Relaxed structures from a DFT study of K on Y's site in Y3Al5O12 (Ia-3d)

They can include metastable forms and reference structures, such as a clean host or a free molecule. Learned potentials proposed many of the starting structures, and made any amorphous part.

A periodic cell (Al20KO48Y11, charge -2), relaxed in r2SCAN:
80
Lattice="6.0052 6.0052 -6.0052 6.0052 6.0052 6.0052 6.0052 -6.0052 -6.0052" pbc="T T T"
O 11.485 0.672 -10.315
Al 10.531 0 -9.011
O 13.239 2.571 -8.643
O 9.369 1.219 -8.418
Al 12.014 3.032 -7.507
O 8.402 3.349 -7.233
O 7.81 -0.372 -6.621
O 6.61 -4.207 -6.396
O 11.403 1.8 -6.388
O 12.619 4.227 -6.355
Al 6.003 -5.995 -6
Al 9.027 -1.507 -6.023
Al 6.015 -0.01 -6.007
Y 9.018 1.497 -6.007
Al 9.008 4.5 -6.038
Y 15.022 4.508 -6.009
O 6.615 1.777 -5.662
O 7.784 5.637 -5.578
O 10.213 -0.369 -5.374
O 13.814 6.375 -5.395
O 8.408 -2.615 -4.804
O 14.407 2.654 -4.784
O 9.619 3.381 -4.806
Y 6.009 -3.05 -4.487
Al 6.009 2.972 -4.51
Y 12.003 3.001 -4.504
O 6.387 -0.581 -4.218
O 12.356 0.619 -4.205
O 11.652 5.412 -4.225
O 9.536 7.309 -3.677
O 8.665 1.199 -3.626
O 15.375 4.785 -3.599
O 4.77 2.393 -3.386
O 7.232 3.433 -3.372
O 13.211 8.395 -3.376
Y 4.506 -0.001 -3.006
Al 7.525 0 -3.005
Y 10.51 -0.001 -3.006
Al 9.012 3.009 -2.993
Al 15.006 3 -2.997
K 7.507 6.005 -3.006
Al 10.49 6.004 -3.006
Y 13.514 6.005 -3.005
O 4.77 -2.394 -2.625
O 10.808 2.367 -2.637
O 13.211 3.615 -2.636
O 8.665 -1.2 -2.385
O 2.625 1.211 -2.425
O 9.537 4.7 -2.334
O 6.385 0.581 -1.794
O 11.652 6.596 -1.786
O 5.479 5.332 -1.701
Y 6.009 3.047 -1.523
Al 11.995 3.016 -1.501
Y 12.003 9.007 -1.508
O 8.408 2.613 -1.206
O 3.575 3.332 -1.216
O 9.619 8.628 -1.204
O 4.24 -0.38 -0.613
O 10.214 0.367 -0.636
O 7.783 6.371 -0.434
O 11.441 4.213 -0.333
Al 6.015 0.008 -0.004
Y 3.001 1.482 0.043
Al 9.026 1.504 0.012
Y 9.006 4.521 -0.049
Al 6.003 5.993 -0.012
Al 9.008 7.508 0.027
O 5.435 1.79 0.328
O 6.61 4.205 0.385
O 11.404 10.209 0.376
O 10.246 6.383 0.607
O 9.58 2.671 1.209
Al 5.99 2.987 1.494
O 8.63 4.793 2.419
O 4.803 3.636 2.631
Al 3.008 2.994 2.987
Al 9.001 3.003 2.991
Al 7.49 6.004 2.999
O 6.35 5.384 4.199

A periodic cell (Al20KO48Y11, atomic moments summing to 1.7 μB), relaxed in r2SCAN with forces of up to 0.17 eV/Å left:
80
Lattice="6.0052 6.0052 -6.0052 6.0052 6.0052 6.0052 6.0052 -6.0052 -6.0052" pbc="T T T"
O 11.496 0.666 -10.295
Al 10.484 -0.001 -9.011
Al 9.006 3.003 -9.002
O 13.243 2.54 -8.652
O 9.366 1.219 -8.402
Al 12.013 3.019 -7.51
O 8.407 3.354 -7.225
O 7.799 -0.372 -6.615
O 6.596 -4.204 -6.381
O 11.404 1.788 -6.39
O 12.614 4.218 -6.362
Al 9.015 -1.502 -6.019
Al 6.011 0.007 -6.007
Y 9.002 1.497 -6.006
Al 9.008 4.502 -6.026
Y 15.01 4.505 -6.013
Al 12.017 5.997 -6.01
O 6.608 1.785 -5.654
O 7.774 5.645 -5.555
O 10.226 -0.375 -5.397
O 13.806 6.376 -5.4
O 8.42 -2.634 -4.808
O 14.413 2.649 -4.791
O 9.615 3.383 -4.795
Y 6.036 -2.984 -4.497
Al 6.008 2.985 -4.507
Y 12.02 3 -4.505
O 6.382 -0.595 -4.221
O 12.355 0.625 -4.194
O 11.662 5.397 -4.224
O 9.531 7.292 -3.669
O 8.666 1.19 -3.627
O 15.37 4.784 -3.615
O 4.781 2.395 -3.378
O 7.24 3.463 -3.366
O 13.22 8.399 -3.376
Al 9 -2.98 -3.003
Y 4.509 0.001 -3.004
Al 7.518 -0.001 -3.006
Y 10.512 -0.001 -3.005
Al 9.001 2.978 -3.008
K 7.506 6.003 -3.003
Al 10.542 6.005 -3.006
Y 13.521 6.005 -3.004
O 4.782 -2.395 -2.634
O 10.79 2.399 -2.633
O 13.22 3.61 -2.635
O 8.666 -1.191 -2.386
O 2.629 1.213 -2.41
O 9.532 4.716 -2.343
O 6.384 0.594 -1.79
O 11.661 6.612 -1.788
O 5.49 5.337 -1.72
Y 6.036 2.982 -1.518
Al 12.005 3.014 -1.503
Y 12.019 9.009 -1.503
O 8.419 2.632 -1.203
O 3.608 3.368 -1.232
O 9.615 8.625 -1.217
O 4.231 -0.375 -0.608
O 10.227 0.373 -0.613
O 7.773 6.363 -0.457
O 11.406 4.23 -0.368
Y 2.975 1.487 -0.026
Al 9.016 1.501 0.008
Y 8.979 4.516 0.018
Al 6.006 6.004 0.019
Al 9.008 7.507 0.014
O 5.402 1.775 0.36
O 6.595 4.202 0.369
O 11.405 10.221 0.38
O 10.234 6.377 0.603
O 9.612 2.637 1.227
Al 6 2.989 1.497
O 8.635 4.791 2.404
O 4.785 3.604 2.627
Al 7.498 6.005 3
Al 9.006 9.006 2.991
O 6.35 5.378 4.189
Al 6.006 6.005 5.981

A periodic cell (Al20KO48Y11, charge +2, atomic moments summing to 1.8 μB), relaxed in r2SCAN with forces of up to 0.22 eV/Å left:
80
Lattice="6.0052 6.0052 -6.0052 6.0052 6.0052 6.0052 6.0052 -6.0052 -6.0052" pbc="T T T"
O 11.442 0.581 -10.325
Al 8.972 -3.002 -8.957
Al 10.472 -0.088 -8.995
O 13.189 2.655 -8.654
O 9.38 1.185 -8.416
Al 11.965 3.047 -7.497
O 8.417 3.352 -7.249
O 7.805 -0.404 -6.643
O 11.424 1.766 -6.402
O 6.572 -4.203 -6.336
O 12.578 4.221 -6.333
Y 9.009 1.452 -6.088
Y 14.963 4.511 -6.061
Al 9.015 -1.524 -6.016
Al 6.066 -0.005 -6.047
Al 8.974 4.484 -6.017
Al 11.994 5.995 -5.984
Al 17.973 5.971 -6.036
O 6.703 1.766 -5.676
O 7.688 5.565 -5.527
O 10.22 -0.384 -5.409
O 13.786 6.379 -5.401
Al 5.3 2.439 -4.892
O 8.365 -2.593 -4.802
O 14.423 2.654 -4.779
O 9.666 3.292 -4.831
Y 6.011 -2.949 -4.484
Y 12.075 2.961 -4.504
O 6.316 -0.587 -4.227
O 12.354 0.6 -4.211
O 11.622 5.407 -4.209
O 9.461 7.348 -3.727
O 8.591 1.166 -3.633
O 15.333 4.744 -3.593
O 13.241 8.399 -3.4
O 4.817 2.39 -3.256
O 8.689 4.366 -3.228
Y 10.526 -0.111 -3.052
Al 10.564 6.213 -3.075
Al 8.976 -2.967 -3.028
Al 7.468 -0.053 -3.005
Y 13.521 5.981 -3.03
Al 15.019 8.975 -3.012
Y 4.488 -0.036 -2.878
Al 9.184 2.64 -2.925
K 7.429 6.293 -2.881
O 4.735 -2.384 -2.626
O 10.864 2.338 -2.608
O 13.208 3.603 -2.613
O 8.66 -1.187 -2.401
O 2.614 1.206 -2.396
O 9.566 4.904 -2.253
O 6.381 0.578 -1.766
O 5.529 5.265 -1.751
O 11.667 6.653 -1.798
Al 12.017 3.03 -1.457
Y 12.093 9.052 -1.541
Y 5.947 2.959 -1.449
O 8.405 2.641 -1.262
O 9.532 8.616 -1.272
O 3.592 3.324 -1.193
O 4.191 -0.378 -0.57
O 10.206 0.358 -0.632
O 11.344 4.28 -0.37
O 7.799 6.307 -0.419
Y 2.923 1.482 0.042
Al 8.999 1.484 0.001
Al 5.999 5.975 0.007
Al 8.917 7.546 -0.042
Y 8.955 4.496 0.098
O 11.233 10.043 0.342
O 5.406 1.781 0.351
O 6.611 4.182 0.374
O 10.364 6.77 0.66
O 9.608 2.617 1.205
Al 5.995 2.98 1.499
O 8.645 4.806 2.366
O 4.806 3.623 2.632
Al 7.495 6.011 2.992
O 6.353 5.372 4.194

A periodic cell (Al20KO48Y11, charge -1, atomic moments summing to 0.9 μB), relaxed in r2SCAN with forces of up to 0.18 eV/Å left:
80
Lattice="6.0052 6.0052 -6.0052 6.0052 6.0052 6.0052 6.0052 -6.0052 -6.0052" pbc="T T T"
O 11.496 0.661 -10.298
Al 10.498 -0.003 -9.012
O 13.241 2.552 -8.649
O 9.361 1.216 -8.411
Al 12.012 3.022 -7.512
O 8.403 3.35 -7.232
O 7.805 -0.372 -6.618
O 6.601 -4.209 -6.389
O 11.404 1.794 -6.389
O 12.616 4.221 -6.362
Al 9.018 -1.508 -6.021
Al 6.012 -0.005 -6.005
Y 9.01 1.498 -6.008
Al 9.007 4.499 -6.033
Y 15.015 4.505 -6.009
O 6.61 1.778 -5.657
O 7.778 5.638 -5.565
O 10.22 -0.373 -5.391
O 13.809 6.373 -5.401
O 8.414 -2.629 -4.805
O 14.408 2.649 -4.788
O 9.615 3.38 -4.803
Y 6.022 -3.021 -4.495
Al 6.007 2.978 -4.507
Y 12.009 3.002 -4.508
O 6.383 -0.596 -4.217
O 12.352 0.622 -4.196
O 11.657 5.402 -4.225
O 9.528 7.291 -3.667
O 8.667 1.19 -3.627
O 15.367 4.783 -3.608
O 4.773 2.391 -3.382
O 7.237 3.447 -3.37
O 13.212 8.395 -3.375
Al 9.001 -2.996 -3.007
Y 4.502 -0.003 -3.007
Al 7.519 -0.002 -3.006
Y 10.511 -0.003 -3.007
Al 9.002 2.989 -3.005
Al 15.006 2.998 -3.006
K 7.514 5.999 -3.002
Al 10.522 6.002 -3.006
Y 13.515 6.001 -3.007
O 4.774 -2.397 -2.633
O 10.797 2.387 -2.636
O 13.212 3.609 -2.637
O 8.667 -1.196 -2.386
O 2.626 1.209 -2.412
O 9.529 4.713 -2.346
O 6.382 0.591 -1.796
O 11.658 6.602 -1.787
O 5.489 5.337 -1.719
Y 6.024 3.016 -1.522
Al 12 3.014 -1.5
Y 12.008 9.004 -1.503
O 8.414 2.623 -1.206
O 3.59 3.348 -1.224
O 9.614 8.626 -1.208
O 4.235 -0.379 -0.613
O 10.222 0.366 -0.622
O 11.423 4.22 -0.35
O 7.777 6.365 -0.447
Al 6.011 -0.001 -0.007
Y 2.986 1.481 0.008
Al 9.02 1.5 0.007
Y 8.991 4.519 -0.017
Al 6.008 6 0.009
Al 9.007 7.503 0.02
O 5.418 1.781 0.342
O 6.601 4.202 0.376
O 11.403 10.211 0.376
O 10.241 6.378 0.606
O 9.594 2.651 1.215
Al 5.995 2.986 1.493
O 8.631 4.79 2.404
O 4.79 3.611 2.629
Al 9.002 3.001 2.997
Al 7.496 6.002 2.999
O 6.346 5.378 4.189
Al 6.008 6.004 5.993

A periodic cell (Al20KO48Y11, charge +1, atomic moments summing to 0.9 μB), relaxed in r2SCAN with forces of up to 0.24 eV/Å left:
80
Lattice="6.0052 6.0052 -6.0052 6.0052 6.0052 6.0052 6.0052 -6.0052 -6.0052" pbc="T T T"
O 11.443 0.625 -10.332
Al 8.974 -2.997 -8.953
Al 10.525 -0.067 -9.023
O 13.187 2.639 -8.649
O 9.38 1.182 -8.415
Al 11.965 3.044 -7.499
O 8.416 3.347 -7.253
O 7.809 -0.413 -6.638
O 6.59 -4.2 -6.364
O 11.413 1.77 -6.401
O 12.581 4.219 -6.335
Y 9.013 1.448 -6.099
Y 14.972 4.517 -6.058
Al 9.013 -1.535 -6.005
Al 6.071 -0.019 -6.039
Al 8.97 4.484 -6.023
Al 12 6.002 -5.989
Al 17.97 5.996 -5.985
O 6.702 1.76 -5.671
O 7.707 5.562 -5.529
O 10.208 -0.386 -5.39
O 13.794 6.379 -5.403
Al 5.295 2.426 -4.89
O 8.358 -2.61 -4.798
O 14.424 2.657 -4.779
O 9.663 3.284 -4.838
Y 5.967 -3.034 -4.48
Y 12.076 2.961 -4.512
O 6.309 -0.588 -4.225
O 12.348 0.607 -4.212
O 11.627 5.412 -4.21
O 9.475 7.351 -3.715
O 8.585 1.164 -3.631
O 15.349 4.748 -3.582
O 13.235 8.389 -3.395
O 4.818 2.384 -3.253
O 8.739 4.386 -3.211
Al 10.578 6.224 -3.069
Al 8.975 -2.978 -3.03
Al 7.464 -0.06 -3.007
Y 10.526 -0.112 -3.033
Y 13.537 5.984 -3.028
Al 15.012 8.971 -3.019
Y 4.487 -0.045 -2.878
Al 9.18 2.642 -2.935
K 7.412 6.268 -2.94
O 4.728 -2.391 -2.623
O 10.863 2.357 -2.615
O 13.208 3.611 -2.621
O 8.654 -1.197 -2.409
O 2.614 1.207 -2.406
O 9.595 4.923 -2.22
O 6.382 0.573 -1.768
O 11.682 6.65 -1.788
O 5.526 5.26 -1.734
Al 12.022 3.038 -1.462
Y 12.101 9.063 -1.542
Y 5.922 3.006 -1.442
O 8.4 2.649 -1.271
O 9.537 8.621 -1.269
O 3.575 3.308 -1.186
O 10.193 0.36 -0.678
O 4.202 -0.385 -0.573
O 11.35 4.268 -0.358
O 7.79 6.316 -0.431
Al 9.008 1.488 -0.007
Al 5.984 5.966 -0.016
Al 8.909 7.551 -0.049
Y 2.924 1.464 0.05
Y 8.944 4.504 0.103
O 5.412 1.787 0.347
O 11.228 10.029 0.346
O 6.616 4.186 0.393
O 10.356 6.77 0.653
O 9.562 2.649 1.193
Al 5.995 2.976 1.505
O 8.636 4.81 2.378
O 4.81 3.629 2.636
Al 7.484 6.014 2.999
O 6.348 5.374 4.204

A periodic cell (Al40KO96Y23, charge -2), relaxed in r2SCAN with forces of up to 0.11 eV/Å left:
160
Lattice="0 0 -12.0104 0 12.0104 0 12.0104 0 0" pbc="T T T"
Al 12.008 0.01 -12.002
Y 3.003 1.478 -11.96
Y 9.005 4.501 -12.009
Y 3 7.505 -11.997
Al 9 7.51 -12.008
Y 9.021 10.511 -11.998
O 5.441 1.796 -11.668
O 0.595 7.783 -11.667
O 6.609 4.222 -11.642
O 11.396 10.21 -11.635
O 1.777 11.642 -11.579
O 7.808 0.367 -11.408
O 4.223 5.635 -11.43
O 10.213 6.375 -11.407
O 9.572 2.66 -10.804
O 2.398 3.39 -10.809
O 8.39 8.636 -10.796
O 3.618 9.383 -10.808
Y -0.001 2.952 -10.486
Al 5.994 3.006 -10.509
Y 5.992 9.02 -10.507
Al 12.007 8.982 -10.51
O 11.483 0.667 -10.315
O 0.371 5.422 -10.225
O 6.383 6.603 -10.232
O 5.652 11.409 -10.228
O 3.531 1.306 -9.674
O 8.633 4.795 -9.614
O 2.668 7.192 -9.635
O 9.362 10.79 -9.609
O 7.206 2.4 -9.375
O 4.808 3.659 -9.373
O 10.766 8.397 -9.388
O 1.226 9.439 -9.376
K 1.501 0 -9.008
Al 4.486 -0.001 -9.007
Y 7.507 -0.001 -9.008
Al 10.528 0 -9.008
Al 3.005 2.994 -9.018
Al 8.997 3.002 -9.01
Al 1.514 6.005 -9.008
Y 4.513 6.005 -9.007
Al 7.504 6.005 -9.008
Y 10.517 6.005 -9.007
Al 3.005 9.016 -8.997
Al 8.997 9.008 -9.005
O 1.226 2.571 -8.64
O 10.766 3.614 -8.627
O 4.808 8.351 -8.643
O 7.206 9.61 -8.641
O 9.362 1.221 -8.407
O 2.668 4.818 -8.38
O 8.633 7.215 -8.401
O 3.53 10.704 -8.341
O 5.652 0.6 -7.787
O 6.382 5.408 -7.784
O 0.371 6.588 -7.791
O 11.483 11.344 -7.701
Y 5.992 2.989 -7.508
Al 12.007 3.029 -7.506
Al 5.994 9.004 -7.507
Y -0.001 9.058 -7.529
O 3.618 2.627 -7.208
O 8.39 3.374 -7.22
O 2.398 8.62 -7.206
O 9.572 9.35 -7.212
O 10.213 5.635 -6.608
O 4.222 6.376 -6.585
O 7.808 11.643 -6.608
O 1.777 0.368 -6.436
O 11.396 1.8 -6.38
O 6.609 7.789 -6.373
O 0.595 4.228 -6.348
O 5.441 10.214 -6.347
Y 3.003 10.531 -6.055
Al 3.006 1.502 -5.979
Y 9.021 1.499 -6.018
Y 3 4.505 -6.019
Al 9 4.5 -6.007
Al 6.006 6.004 -6.005
Al 12.008 6.011 -6.006
Al 3.004 7.509 -5.989
Y 9.005 7.509 -6.006
Al 9.02 10.509 -6.002
Al 6.016 12.007 -6.006
Al 12.008 12 -6.014
O 6.624 1.788 -5.633
O 5.405 4.215 -5.635
O 11.397 7.787 -5.642
O 0.605 10.209 -5.617
O 4.248 0.38 -5.393
O 7.791 5.633 -5.394
O 1.787 6.375 -5.389
O 10.206 11.646 -5.349
O 2.408 2.659 -4.78
O 9.608 3.373 -4.793
O 3.616 8.645 -4.784
O 8.404 9.376 -4.786
Y 0.003 2.989 -4.502
Al 6.013 3 -4.507
Y 6.009 9.009 -4.506
Al 12.009 8.992 -4.507
O 0.335 0.627 -4.189
O 11.637 5.407 -4.214
O 5.642 6.607 -4.214
O 6.381 11.404 -4.213
O 8.631 1.224 -3.6
O 3.377 4.793 -3.601
O 9.371 7.217 -3.605
O 2.633 10.793 -3.585
O 4.8 2.4 -3.372
O 7.223 3.613 -3.375
O 1.215 8.391 -3.373
O 10.791 9.588 -3.373
Al 1.49 0 -3.002
Y 4.496 0 -3.002
Al 7.509 0 -3.002
Y 10.501 0 -3.003
Al 3.006 3.001 -2.997
Al 9.008 3.003 -3.004
Y 1.502 6.004 -3.003
Al 4.508 6.005 -3.002
Y 7.507 6.005 -3.003
Al 10.506 6.005 -3.002
Al 3.006 9.009 -3.008
Al 9.008 9.007 -3.001
O 10.791 2.422 -2.632
O 1.216 3.619 -2.632
O 7.223 8.396 -2.631
O 4.8 9.611 -2.632
O 2.632 1.217 -2.419
O 9.371 4.794 -2.4
O 3.376 7.217 -2.405
O 8.631 10.786 -2.405
O 6.381 0.607 -1.792
O 5.642 5.402 -1.791
O 11.637 6.603 -1.791
O 0.335 11.383 -1.816
Y 6.009 3.001 -1.499
Al 12.009 3.018 -1.498
Y 0.004 9.021 -1.503
Al 6.013 9.01 -1.498
O 8.404 2.635 -1.219
O 3.616 3.366 -1.221
O 9.608 8.637 -1.212
O 2.408 9.351 -1.225
O 10.205 0.365 -0.656
O 1.788 5.634 -0.617
O 7.791 6.377 -0.611
O 4.248 11.63 -0.611
O 0.605 1.802 -0.388
O 11.397 4.224 -0.363
O 5.405 7.795 -0.37
O 6.624 10.222 -0.372
Al 6.016 0.003 0.001
Al 9.02 1.501 -0.003
Al 3.005 4.501 -0.015
Al 6.006 6.007 -0.001
Al 12.008 5.999 0.001
Al 3.006 10.508 -0.026

A periodic cell (Al20KO48Y11, charge -1, net moment 1 μB), relaxed in HSE06 with forces of up to 0.12 eV/Å left:
80
Lattice="6.0052 6.0052 -6.0052 6.0052 6.0052 6.0052 6.0052 -6.0052 -6.0052" pbc="T T T"
Al 11.998 0 -11.998
O 11.506 0.665 -10.311
Al 10.544 0 -9.011
O 13.24 2.559 -8.654
O 9.374 1.213 -8.415
Al 12.009 3.025 -7.512
O 8.403 3.343 -7.23
O 7.82 -0.373 -6.605
O 6.604 -4.214 -6.412
O 11.4 1.8 -6.385
O 12.618 4.221 -6.363
Al 9.028 -1.513 -6.003
Al 6.027 -0.012 -5.992
Y 9.023 1.493 -6.011
Al 9.004 4.498 -6.034
Y 15.025 4.516 -5.99
O 6.614 1.783 -5.661
O 7.787 5.65 -5.569
O 13.809 6.377 -5.402
O 10.212 -0.375 -5.35
O 8.425 -2.67 -4.807
O 14.41 2.659 -4.786
O 9.615 3.379 -4.808
Y 5.99 -3.069 -4.5
Al 6.003 2.974 -4.506
Y 12.018 2.989 -4.516
O 6.386 -0.585 -4.209
O 12.349 0.627 -4.194
O 11.676 5.393 -4.221
O 9.575 7.269 -3.65
O 8.664 1.211 -3.624
O 15.379 4.795 -3.612
O 4.769 2.389 -3.378
O 7.219 3.451 -3.366
O 13.213 8.394 -3.367
Al 8.956 -2.901 -2.976
Y 4.506 -0.008 -3.02
Al 7.511 0.031 -3.004
Y 10.513 0.045 -2.998
Al 8.994 3.003 -3.005
Al 15.01 3.013 -3.014
Al 10.579 5.899 -2.956
K 7.514 6.014 -2.999
Y 13.553 6.009 -3.007
O 4.779 -2.398 -2.641
O 10.806 2.382 -2.649
O 13.21 3.618 -2.645
O 8.666 -1.16 -2.393
O 2.622 1.204 -2.42
O 9.51 4.713 -2.338
O 6.368 0.599 -1.791
O 11.68 6.589 -1.785
O 5.502 5.338 -1.707
Al 11.998 3.018 -1.508
Y 6.003 3.055 -1.524
Y 12.014 9.002 -1.497
O 8.405 2.629 -1.205
O 3.573 3.348 -1.228
O 9.585 8.641 -1.21
O 4.226 -0.375 -0.622
O 10.209 0.366 -0.641
O 7.781 6.363 -0.434
O 11.437 4.21 -0.337
Y 2.949 1.482 -0.098
Al 6.007 -0.002 -0.011
Al 9.019 1.506 0.003
Y 8.993 4.52 -0.026
Al 5.998 5.99 -0.013
Al 9.001 7.507 0.025
O 5.376 1.77 0.365
O 6.599 4.19 0.388
O 11.398 10.201 0.368
O 10.243 6.379 0.597
O 9.584 2.667 1.204
Al 6.001 2.97 1.493
O 8.64 4.796 2.405
O 4.763 3.518 2.634
Al 9.006 3 2.993
Al 7.489 5.991 2.99
O 6.336 5.358 4.176

A periodic cell (Al20KO48Y11, charge -2), relaxed in HSE06:
80
Lattice="6.0052 6.0052 -6.0052 6.0052 6.0052 6.0052 6.0052 -6.0052 -6.0052" pbc="T T T"
O 11.489 0.671 -10.311
Al 10.53 0 -9.011
O 13.235 2.572 -8.648
O 9.364 1.214 -8.418
Al 12.014 3.032 -7.507
O 8.403 3.344 -7.229
O 7.814 -0.367 -6.62
O 6.609 -4.202 -6.391
O 11.404 1.804 -6.382
O 12.619 4.223 -6.35
Al 6.003 -5.995 -6
Al 9.027 -1.507 -6.023
Al 6.015 -0.01 -6.007
Y 9.018 1.497 -6.007
Al 9.008 4.5 -6.038
Y 15.022 4.508 -6.009
O 6.614 1.781 -5.667
O 7.788 5.642 -5.578
O 10.209 -0.364 -5.374
O 13.818 6.37 -5.396
O 8.409 -2.62 -4.808
O 14.408 2.659 -4.788
O 9.618 3.376 -4.81
Y 6.009 -3.05 -4.487
Al 6.008 2.972 -4.51
Y 12.003 3.001 -4.504
O 6.381 -0.581 -4.213
O 12.35 0.618 -4.201
O 11.657 5.413 -4.22
O 9.531 7.305 -3.677
O 8.67 1.195 -3.625
O 15.37 4.79 -3.598
O 4.774 2.393 -3.381
O 7.228 3.432 -3.367
O 13.207 8.395 -3.371
Y 4.506 -0.001 -3.006
Al 7.525 0 -3.005
Y 10.509 -0.001 -3.006
Al 9.012 3.009 -2.993
Al 15.006 3 -2.997
K 7.508 6.005 -3.006
Al 10.49 6.004 -3.006
Y 13.514 6.005 -3.005
O 4.774 -2.394 -2.631
O 10.813 2.368 -2.642
O 13.207 3.614 -2.641
O 8.67 -1.196 -2.386
O 2.63 1.207 -2.426
O 9.532 4.704 -2.334
O 6.38 0.58 -1.799
O 11.657 6.595 -1.791
O 5.484 5.333 -1.705
Y 6.009 3.047 -1.523
Al 11.995 3.016 -1.501
Y 12.003 9.007 -1.508
O 8.408 2.619 -1.202
O 3.575 3.327 -1.211
O 9.619 8.633 -1.2
O 4.236 -0.375 -0.612
O 10.21 0.362 -0.636
O 7.788 6.366 -0.433
O 11.441 4.209 -0.328
Al 6.015 0.008 -0.004
Y 3.001 1.482 0.043
Al 9.026 1.504 0.012
Y 9.006 4.522 -0.049
Al 6.003 5.993 -0.012
Al 9.008 7.508 0.027
O 5.436 1.794 0.323
O 6.609 4.2 0.38
O 11.404 10.205 0.371
O 10.242 6.378 0.606
O 9.58 2.676 1.205
Al 5.99 2.987 1.495
O 8.635 4.797 2.42
O 4.807 3.636 2.636
Al 3.008 2.994 2.987
Al 9.001 3.003 2.991
Al 7.49 6.004 2.999
O 6.345 5.385 4.195

A periodic cell (Al20KO48Y11, charge -1, net moment 1 μB), relaxed in HSE06 with forces of up to 0.10 eV/Å left:
80
Lattice="6.0052 6.0052 -6.0052 6.0052 6.0052 6.0052 6.0052 -6.0052 -6.0052" pbc="T T T"
O 11.507 0.672 -10.307
Al 10.438 0.053 -9.121
O 13.236 2.577 -8.649
O 9.341 1.222 -8.423
Al 12.016 3.031 -7.505
O 8.403 3.349 -7.228
O 7.807 -0.362 -6.618
O 6.612 -4.204 -6.381
O 11.431 1.795 -6.371
O 12.615 4.225 -6.348
Al 9.017 -1.502 -6.034
Al 6.01 -0.005 -6.008
Y 9.005 1.506 -6.012
Al 9.011 4.504 -6.035
Y 15.008 4.501 -6.019
Al 6.019 6.008 -6.001
Al 12.015 5.997 -5.993
O 6.612 1.783 -5.664
O 7.796 5.646 -5.563
O 10.252 -0.364 -5.474
O 13.813 6.368 -5.388
O 8.416 -2.611 -4.818
O 14.408 2.651 -4.785
O 9.62 3.374 -4.811
Y 6.02 -3.026 -4.492
Al 6.01 2.977 -4.509
Y 12.003 3.022 -4.488
O 6.375 -0.588 -4.212
O 12.357 0.622 -4.158
O 11.645 5.399 -4.212
O 9.518 7.305 -3.673
O 8.678 1.182 -3.645
O 15.351 4.789 -3.617
O 4.784 2.382 -3.376
O 7.228 3.438 -3.359
O 13.201 8.411 -3.377
Y 4.499 -0.014 -3.011
Al 7.528 -0.007 -3.017
Y 10.509 0.011 -2.955
Al 3.005 2.997 -3.004
Al 9.022 3.016 -3.002
K 7.503 6.012 -2.992
Al 10.478 6.005 -3.001
Y 13.475 6.005 -2.997
O 4.771 -2.4 -2.629
O 10.812 2.37 -2.635
O 13.221 3.612 -2.627
O 8.669 -1.192 -2.381
O 2.642 1.218 -2.396
O 9.52 4.704 -2.331
O 6.388 0.583 -1.797
O 11.645 6.602 -1.789
O 5.431 5.354 -1.732
Y 6.065 2.904 -1.52
Al 12.003 3.012 -1.495
Y 11.999 9.007 -1.511
O 8.412 2.6 -1.209
O 3.643 3.382 -1.233
O 9.616 8.632 -1.203
O 4.242 -0.374 -0.613
O 10.213 0.358 -0.624
O 7.777 6.364 -0.436
O 11.436 4.213 -0.336
Y 9.023 4.513 -0.06
Y 3.004 1.484 0.048
Al 9.022 1.496 0.016
Al 9.009 7.506 0.024
Al 6.055 6.036 0.107
O 5.436 1.776 0.347
O 6.587 4.205 0.336
O 11.402 10.208 0.377
O 10.236 6.373 0.604
O 9.582 2.668 1.207
Al 5.985 3.006 1.49
O 8.627 4.805 2.415
O 4.801 3.658 2.628
Al 3.009 2.995 2.989
Al 8.988 3.019 2.989
Al 7.505 6.01 3.037
O 6.352 5.383 4.213

A periodic cell (Al20KO48Y11, net moment 2 μB), relaxed in HSE06 with forces of up to 0.16 eV/Å left:
80
Lattice="6.0052 6.0052 -6.0052 6.0052 6.0052 6.0052 6.0052 -6.0052 -6.0052" pbc="T T T"
O 11.527 0.669 -10.296
Al 10.453 0.042 -9.117
O 13.228 2.555 -8.656
O 9.355 1.21 -8.407
Al 12.014 3.025 -7.509
O 8.406 3.349 -7.228
O 7.798 -0.371 -6.617
O 6.598 -4.192 -6.388
O 11.425 1.788 -6.376
O 12.614 4.219 -6.352
Al 9.014 -1.504 -6.025
Al 6.001 0.002 -6.002
Y 9.007 1.497 -6.027
Al 9.007 4.506 -6.034
Y 15.013 4.495 -6.019
Al 12.043 0.035 -5.899
O 6.613 1.779 -5.652
O 7.795 5.655 -5.563
O 10.242 -0.367 -5.449
O 13.818 6.369 -5.408
O 8.415 -2.624 -4.818
O 14.407 2.644 -4.789
O 9.595 3.367 -4.803
Y 6.019 -3.027 -4.49
Al 6.013 2.982 -4.506
Y 12.013 3.019 -4.505
O 6.364 -0.617 -4.221
O 12.349 0.635 -4.153
O 11.668 5.407 -4.218
O 9.5 7.298 -3.672
O 8.672 1.15 -3.636
O 15.358 4.788 -3.628
O 4.793 2.39 -3.37
O 7.243 3.446 -3.351
O 13.206 8.404 -3.37
Al 10.575 6.116 -3.05
Al 8.998 -3.006 -3.008
Y 4.505 -0.009 -2.995
Al 7.516 -0.042 -3.02
Y 10.511 -0.036 -2.975
Al 8.974 2.893 -3.042
K 7.506 5.997 -3.002
Y 13.518 5.997 -2.998
Al 15 9.008 -2.998
O 4.768 -2.4 -2.629
O 10.773 2.458 -2.64
O 13.222 3.609 -2.637
O 8.666 -1.21 -2.384
O 2.648 1.219 -2.395
O 9.563 4.743 -2.339
O 6.393 0.584 -1.808
O 5.44 5.323 -1.754
O 11.668 6.627 -1.789
Y 6.058 2.907 -1.512
Al 12.004 3.023 -1.501
Y 12.016 9.019 -1.495
O 8.43 2.644 -1.208
O 3.651 3.397 -1.238
O 9.618 8.618 -1.209
O 4.243 -0.372 -0.604
O 10.216 0.363 -0.642
O 11.37 4.235 -0.388
O 7.772 6.346 -0.45
Al 0.012 0.003 -0.004
Al 6.024 -0.006 -0.008
Y 2.989 1.487 0.016
Al 9.028 1.5 0.003
Al 9.003 7.502 0.017
Y 8.966 4.509 0.09
O 5.429 1.776 0.352
O 6.583 4.21 0.354
O 11.409 10.213 0.381
O 10.225 6.369 0.613
O 9.585 2.647 1.226
Al 5.991 2.998 1.498
O 8.621 4.805 2.412
O 4.8 3.641 2.635
Al 7.501 6.021 3.04
Al 9.014 9.002 2.993
O 6.35 5.387 4.209
